Sr2Fe2O5 (space group Ima2) by DFT (PBE) => enthalpy of formation -2.05 eV per atom; vs expt.: formation enthalpy -509.6 kcal/mol (298 K)
Y$_2$LaGe$_6$ (space group P4$_2$/nmc) by DFT (r2SCAN) => volumetric mass density 6.26 g/cc, decomposition energy ΔE$_d$ (compound minus competing phases) 48 meV atom⁻¹, cohesive energy per atom 4.60 eV per atom, D(E$_F$) 0.36 per eV per atom
RbCs$_2$Br$_3$ (space group P4/mmm), start: r²SCAN by GW (G0W0 from r2SCAN) => calculated band-gap energy 7.25 eV
caesium tungstate (space group C2/m) by DFT (r2SCAN) => V/N 23.4 A^3/atom
η-Ta$_2$N$_3$ (space group Pnma) by DFT (PBE) => net spin moment 0.00 μ_B/atom
MnBO$_3$ (space group Pnma) by DFT (PBE) => enthalpy of formation -1.94 eV per atom
ReP$_2$H$_8$Br$_6$ (space group Fm-3m) by r2SCAN+rVV10 => maximum local magnetic moment 1.98 Bohr magnetons, μ$_{0M}$ 0.00 T, E(lowest non-FM order) − E(FM) -7 meV per magnetic atom
Zn$_3$Cu$_2$La (space group P6/mmm) by DFT (r2SCAN) => volumetric mass density 7.61 g/cc, decomposition energy ΔE$_d$ (compound minus competing phases) -36 meV atom⁻¹, cohesive energy per atom 3.00 eV per atom, D(E$_F$) 0.47 per eV per atom
Mo$_4$NbSiB$_2$ (space group I4/mcm) by DFT (r2SCAN) => enthalpy of formation -0.48 eV per atom
Be$_3$B$_2$O$_6$ (space group P31m) by DFT (r2SCAN) => bulk modulus 215 GPa
RhPt$_2$Ge (space group Fmmm) by DFT (r2SCAN) => bulk modulus 227 GPa
Al$_2$MnTe$_4$ (space group Amm2) by DFT (r2SCAN) => net spin moment 0.00 μ_B/atom
CrLiTe$_2$ (space group Pnnm) by DFT (r2SCAN) => net spin moment 0.76 μ_B/atom
gallium orthotantalate (space group P2$_1$2$_1$2) by hybrid DFT (HSE06) => calculated band-gap energy 4.41 eV; vs expt.: GaTaO4 (P2/c): band gap 4.61 eV (powder, diffuse reflectance)
Na$_7$Sb$_6$S$_{13}$ (space group R-3) by DFT (r2SCAN) => net spin moment 0.00 μ_B/atom
BeB2O4 (space group Pc) by DFT (r2SCAN) => modulus of rigidity 167 GPa, modulus of elasticity 396 GPa